Computed values

Task: estimate the PBEsol0 result for La3ReO8 (Cmcm).
Answer: calculated minimum vertical band gap 3.609 eV

Measurements on ZrO2 (P21/c) find a smallest direct gap of 5.3 eV (monoclinic, electron energy loss spectroscopy).
Task: estimate the PBE result for monoclinic ZrO2.
Answer: calculated minimum vertical band gap 3.678 eV

Q: What does AM05 give for CsAuTe (Pmma) (-1.2% biaxial strain in the (001) plane)?
A: The calculated minimum vertical band gap is 1.141 eV.

Task: estimate the r2SCAN result for ordered Sc0.25Ga0.5Al0.25N (P3m1) (+3.6% (0001) biaxial strain).
Answer: calculated minimum vertical band gap 2.334 eV

Task: estimate the GW (G0W0@PBE) result for LiNbO3-type ZnGeO3.
Answer: calculated minimum vertical band gap 2.988 eV

Q: What does PBE+D3(BJ) give for hexagonal HgO (P3121)?
A: The calculated minimum vertical band gap is 1.559 eV.

Task: estimate the HSE06 result for marcasite-type OsP2.
Answer: calculated minimum vertical band gap 1.763 eV

Q: What does HSE06@PBE give for ordered Sn0.5Ge0.25Si0.25O2 (Cmm2) (-1.2% (010) biaxial strain)?
A: The calculated minimum vertical band gap is 3.584 eV.